Compound, Symmetry, Case, Theory, Result, observed
bunsenite (nickel oxide), -, start: HSE06, spin-polarised G0W0 from HSE06 (with r2SCAN+U's spin-orbit coupling added), band gap by G0W0 from HSE06 with spin-orbit coupling 5.00 eV; splitting of the conduction edge between the spins by G0W0 from HSE06 with spin-orbit coupling 0.00 eV; margin from the conduction edge up to the lowest empty d level by G0W0 from HSE06 with spin-orbit coupling 0.52 eV, -
Cs5NiO4, Pbca, -, r2SCAN+U, density 4.74 g/cm³; energy above competing phases 40 meV/atom, -
LaGeSbO6, P312, temperature: 300, r²SCAN, lattice thermal conductivity along c at 300 K by the Boltzmann equation in r2SCAN 7.15 W/(m K); rise in the lattice thermal conductivity in r2SCAN at 300 K with one isotope of each element 0.7 %, -
Sr2AlIrO6, Fm-3m, -, r²SCAN, energy of formation -2.5 eV/atom, -
Mg5Te4S, I-4m2, (101) surface, r2SCAN+rVV10, surface energy 0.6 J/m2, -
chalcopyrite zinc tin arsenide, -, -, HSE06+D3, net moment 0.0 μB/atom, -
CsCuPTeSe2, P21/c, -, r²SCAN, bulk modulus 14 GPa, -
CdIn2GeN4, I-42m, -, r2SCAN+rVV10, bulk modulus 154 GPa, -
Ca3HgTi4O12, P21/m, -, r2SCANh, net moment 0.0 μB/atom, -
CaCuZn2, Cmcm, -, r²SCAN, shear modulus 26 GPa; Young's modulus 65 GPa, -
ordered Ga0.5Al0.5N, P3m1, -, r²SCAN, density 4.75 g/cm³; energy above competing phases 9 meV/atom; cohesive energy 5.13 eV/atom, -
TiCr2SiB4, Pmmm, -, r²SCAN, volume 9 Å³/atom, -
Re2Al3Si, P4mm, -, "r2SCAN, quasi-harmonic to first order", mean linear thermal expansion at 300 K by r2SCAN 7.1 10⁻⁶/K; mean linear thermal expansion from 300 to 1000 K by r2SCAN 7.8 10⁻⁶/K; mean Grüneisen parameter at 300 K by r2SCAN 1.62; thermal pressure coefficient at 300 K by r2SCAN 4.28 MPa/K, -
GaAl3O6, R3, temperature: 300, HSE, lattice thermal conductivity along c at 300 K by the Boltzmann equation in HSE06 19.32 W/(m K), -
rock-salt YN, Fm-3m, "temperature: 300, carriers: holes, doping: 19", "AMSET, without screening, in r2SCAN with spin-orbit coupling", mobility of holes at 300 K by AMSET 126 cm²/(V s); Seebeck coefficient with 10¹⁹ holes per cm³ at 300 K by AMSET 246 μV/K; peak power factor with holes at 300 K by AMSET 10.5 μW/(cm K²), -
Ti4TaN5 (10-10), P63/mmc, -, r²SCAN, work function 3.8 eV, -
calcium oxide (CaO), -, -, "r2SCAN, harmonic", top of the phonon spectrum by r2SCAN 566 cm⁻¹; lowest phonon among the waves that double the cell (negative if imaginary) by r2SCAN 183 cm⁻¹; ratio of the lowest phonon gap's upper edge to its lower (1 if there is no gap) by r2SCAN 1; harmonic heat capacity per volume at 298 K by r2SCAN 2.52 MJ/(m³·K), -
MgGa2SiAs4, I212121, -, r2SCAN+rVV10, density 4.47 g/cm³; cohesive energy 3.51 eV/atom, -
Mg2ZnN2 (101), I4/mmm, -, r²SCAN, ionization energy 4.3 eV, -
ordered Ga0.2Al0.8As, I-4, temperature: 300, r²SCAN, lattice thermal conductivity along c at 300 K by the Boltzmann equation in r2SCAN 44.72 W/(m K), -
La3Au3Sb4, I-43d, "temperature: 300, bands: hse06, carriers: electrons, doping: 19", "AMSET without the carriers' screening of phonons (r2SCAN's bands fitted to HSE06's, with spin-orbit coupling)", Seebeck coefficient with 10¹⁹ electrons per cm³ at 300 K by AMSET -214 μV/K; peak power factor with electrons at 300 K by AMSET 32.4 μW/(cm K²); peak power factor with electrons at 300 K by AMSET along the best axis 32.4 μW/(cm K²); ratio of the best axis's peak power factor with electrons at 300 K by AMSET to the worst axis's at that doping 1.0; peak figure of merit with electrons at 300 K for an assumed lattice 0.52, -
shandite-type Co3InSnS2, -, -, r²SCAN, energy of formation -0.3 eV/atom, -
RbNbO3, Cmcm, -, r2SCANh, volume 18 Å³/atom, RbNbO3 (P-1): volume = 17.24 Å³/atom (diffraction)
Ba4Pd, I4/mmm, -, r2SCAN+rVV10, energy of formation -0.3 eV/atom, -
MgCoMnF6, P42nm, temperature: 300, r2SCAN+U, share of the heat-carrying phonons' scattering that is by four-phonon collisions at 300 K by the Boltzmann equation in r2SCAN+U 10.7 %; free path beyond which half of the heat is carried at 300 K by the Boltzmann equation in r2SCAN+U 21.5 nm, -
ScZr, P-6m2, -, r²SCAN, energy of formation 0.0 eV/atom, -
TaCu3Po4, Fmm2, -, r²SCAN, shear modulus 19 GPa; Young's modulus 47 GPa, -
NiAs-type IrSn, P63/mmc, -, "Meep, on r2SCAN", contrast of the mask's dense lines 92.8 %; mask's difference in best focus between two pitches 8.6 nm, -
iron(III) niobate (FeNbO4), P21212, -, "HSE06, on the structure from r2SCAN+U", electronic permittivity 5.91, -
6H-aluminum arsenide, -, -, r²SCAN, density 3.70 g/cm³; energy above competing phases -625 meV/atom; cohesive energy 3.86 eV/atom, "AlAs (F-43m): density = 3.73 g/cm³ (300 K); AlAs (zincblende, F-43m): cohesive energy = 179 kcal/mol"
BaPb4Se5, I4/m, -, r2SCAN+rVV10, volume 30 Å³/atom, -
ZrNb2Ge6, C222, -, anisotropic Eliashberg theory in r2SCAN, superconducting temperature by anisotropic Eliashberg theory in r2SCAN 0.0 K, -